Sn₂Ni₃Au₂ (R3̄m, rhombohedral), Ni_Au (q = 0) defect, 28 atoms per supercell, pure elements as reference | PET-OMat-S (machine-learned potential) | defect formation energy 0.32 eV
(001) NiZrSi₂ surface (Cmcm, orthorhombic), 5.7 Å thin film | SevenNet-l3i5 (machine-learned potential) | surface energy 1.33 J/m²
(100) SnAu₂SrS₄ surface (I222, orthorhombic), 16.2 Å thin film | PBEsol+D3(BJ) (remark: doubtful: it includes the strain energy of another functional's geometry) | surface energy 0.84 J/m²
Al₄Ni₂CoIr (R3̄m, rhombohedral) | DFT-PBEsol | density of states within about 0.4 eV of the Fermi level 0.543 states/eV per atom | spin polarisation near the Fermi level -6.51 % | largest spin moment on one atom 0.369 μB
B3Si (Imma), Cr substituting for B (site 2 of 4), 1 in 24 | DFT-r2SCAN | lattice constant a 8.335 Å | lattice constant b 12.86 Å | lattice constant c 6.259 Å | mean distance from the doped site to its 6 nearest neighbours 2.137 Å | change in volume per atom 2.905 %
Zn₃CuSr (Cmcm, orthorhombic) | PET-OMat-S (machine-learned potential) | lowest optical phonon at the zone centre (negative if imaginary) 53.86 cm⁻¹
TiHfSc₄O₁₀ (Cm, monoclinic), Cd_Sc defect (site 1 of 4), 1 out of 12 | r2SCAN+D3(BJ)-ATM | substitution energy 8.88 eV
RbGeF₂Cl (P2₁/m, monoclinic) | SG4 | calculated smallest direct gap 3.786 eV
(112̄0) BiMnCsCl₆ surface (P312, trigonal), 3.4 Å thin film | DFT-PBEsol | largest spin moment on one atom 4.208 μB
TaNbW2S8 (P-6m2), neutral Ta vacancy, 48-atom cell | GFN1-xTB (tight binding) | density of states within about 0.4 eV of the Fermi level 0.483 states/eV per atom
SnSb₄Se₇ (P3̄m1, trigonal), P_Se defect (site 4 of 4), 1 out of 28 | DFT-HSE06 | calculated gap between filled and empty levels 0.000 eV
pentavanadium octasulfide (V₅S₈) (C2/m, monoclinic) | DFT-r2SCAN | density of states within about 0.4 eV of the Fermi level 0.498 states/eV per atom | spin polarisation near the Fermi level 17.45 % | largest spin moment on one atom 1.701 μB [measured: ordered moment = 1.5 μB (for V, neutron diffraction)]
Zn2SiO4-V (Imma), B substituting for Si, 1 in 4 | DFT-r2SCAN (remark: doubtful: the moment doesn't fit the electron count, so bands are partly filled on this k-mesh) | net spin moment of the cell 0.530 μB | largest spin moment on one atom 0.102 μB
Ga₆CrLa₂ (Fm3̄m, cubic) | PBEsol+DMFT (remark: not the ground state) | calculated band gap 0.00 eV
ScPoBr (Pmmn), sheet, 1 layer | rVV10 | ionization potential 4.80 eV
Al3GaTi2O10 (Cm) | DFT-r2SCAN | energy of formation -3.14 eV per atom
Fe4Co (Fmmm), (010) surface, 7.9 Å film | DFT-PBEsol (remark: doubtful: two programs disagree under PBEsol) | density of states within about 0.2 eV of the Fermi level 1.073 states/eV per atom | spin polarisation near the Fermi level -14.17 %
Mo₂Ta₂Si₂BC₅ (P3m1, trigonal), dopants far apart | DFT-HSE06 | density of states within about 0.4 eV of the Fermi level 0.340 states/eV per atom
InGaSTe (R3m) | HISS | mean electron mass 0.17 electron masses
Ge3Si (Pmc21), As substituting for Ge (site 3 of 3), 1 in 24 | DFT-r2SCAN | lattice constant a 3.967 Å | lattice constant b 6.836 Å | lattice constant c 6.521 Å | mean distance from the doped site to its 4 nearest neighbours 2.464 Å | change in volume per atom 0.416 %
perovskite RhSmO₃ | DFT-HSE06 | net moment 1.00 μB per atom
NiCo (P6̄m2, hexagonal) | SevenNet-l3i5 (machine-learned potential) | volume 10.8 Å³ per atom
SrBa₂S₃, slab cut parallel to the (100) plane, ≈11-Å-thick layer, film plane {110} in the underlying cubic frame, outermost Ba exchanged for Ra | DFT-HSE06 | ionization potential 4.12 eV
(010) CdGePAs surface (Cc, monoclinic), 12.4 Å thin film | N12 | calculated band gap 0.89 eV
AgAuPdY (I4̄m2, tetragonal) | r2SCAN+SOC (remark: doubtful: it includes the strain energy of another functional's geometry) | energy of formation -0.64 eV per atom
Mo₈W₂Nb (C2/m, monoclinic) | PET-OMat-S (machine-learned potential) | volume 16.1 Å³ per atom
Si₂CN₄ (Aea2, orthorhombic), Ir_Si defect, 1 out of 8 | DFT-PBEsol (remark: doubtful: it relaxed to a cell whose proportions differ from the given one's by over 8%) | calculated widest gap near the Fermi level 0.901 eV | calculated gap between filled and empty levels 0.314 eV
Sr3ZnPtO6 (R-3c), Ga substituting for Zn, 1 in 4 | MS0 | net spin moment of the cell 1 μB | largest spin moment on one atom 0.243 μB
Bi₂Cs₂O₅ (P1, triclinic) | DFT-PBEsol (remark: doubtful: a reported test of magnetic order or of stability may not show what is said of it) | shear modulus (Hill average) 9.67 GPa | Young's modulus (Hill average) 25.70 GPa
Sc4AgCu2Zn (R-3m), neutral Zn-on-Ag antisite, 32-atom cell | vdW-DF3-opt1 | density of states within about 0.4 eV of the Fermi level 0.908 states/eV per atom
Li2TlAsS4 (I-42m), (100) surface, 6.6 Å film | DFT-HSE06 | electron affinity 3.56 eV
CaSrNI (R3m, rhombohedral), Sr_Ca (q = 0) defect, 28-site supercell | DD-RSH-CAM | calculated widest gap near the Fermi level 3.578 eV | calculated gap between filled and empty levels 3.578 eV